{"formula": "rhombohedral TaNb5P6", "sg": "R3", "xc": "DFT-LDA", "calculated energy band gap [eV]": 0.00}
{"formula": "tetragonal SrMgCoGa2", "sg": "P4/mmm", "case": "(100)-layered antiferromagnetic order", "xc": "GGA-PBEsol", "calculated energy band gap [eV]": 0.00}
{"formula": "orthorhombic Lu3NbO7", "sg": "Pnma", "xc": "HSE", "calculated energy band gap [eV]": 4.41, "experimental value": "Lu3NbO7 (alloy, Fm-3m): band gap = 3.8 eV (absorption edge in optical transmission)"}
{"formula": "tetragonal YTaPb", "sg": "P4/nmm", "xc": "GGA-PBEsol", "calculated energy band gap [eV]": 0.00}